Crystal	Symmetry	Case	Method	Remark	Result	experiment
ordered Ga0.5Al0.5As	P3m1, trigonal	neutral vacancy on the Al sublattice (V_Al) (site 2 of 3), 36-atom supercell, referenced to the pure elements	SevenNet-0 (machine-learned potential)	-	formation energy E_f 2.57 eV	-
ordered Zn0.5Cd0.5GeO3	R3, rhombohedral	-	r2SCAN meta-GGA	-	volume per atom 10.0 Å^3/atom	-
Ag7Al3	Pmm2	(110) surface, 4.7 Å film	r2SCAN meta-GGA	-	work function 4.40 eV	-
Ti5Pd	P4/mmm	(110) surface, 8.2 Å film	BLYP	-	work function 3.53 eV	-
Fe2Ir5Rh5	P-1, triclinic	neutral antisite Ir on the Rh sublattice (Ir_Rh) (next to 2 Fe, 8 Ir and 2 Rh), simulation box of 36 atoms	DFT (PBEsol)	not the ground state	electronic density of states near the Fermi level (within about 0.4 eV) 1.143 states/eV per atom; spin polarization near the Fermi level 4.46 %; net spin magnetisation per cell 12.84 μ_B; max. atomic spin moment ms 2.418 μ_B	-
Hf3PtS8	-	2D sheet	r2SCAN meta-GGA	-	CBM depth below vacuum 5.08 eV	-
Y2Cu6Al	P-3m1, trigonal	-	PBEsol+SOC	-	electronic density of states near the Fermi level (within about 0.4 eV) 0.508 states/eV per atom	-
Tl2SnF2Br3Cl	Cm	-	rev-vdW-DF2	-	volume per atom 27.0 Å^3/atom	-
Nb3Pd	Pm-3n, cubic	-	r2SCAN+SOC	-	electronic density of states near the Fermi level (within about 0.4 eV) 1.064 states/eV per atom	-
VPt3S8	P-3m1, trigonal	Ta at the Pt position (Ta_Pt) (site 1 of 2), site fraction 1/9	MACE-MPA-0 (machine-learned potential)	doubtful: it includes the strain energy of another functional's geometry	substitution energy E_sub -1.64 eV	-
B19 TiPd	Pmma, orthorhombic	-	DFT (PBEsol)	-	volume per atom 15.1 Å^3/atom	TiPd (Pm-3m): volume 16.08 Å³/atom (diffraction)
zinc titanium nitride	I-42d, tetragonal	neutral antisite Zn on the Ti sublattice (Zn_Ti), 40-atom supercell, referenced to the pure elements	HSE06 hybrid DFT	doubtful: it includes the strain energy of another functional's geometry	formation energy E_f 7.84 eV	-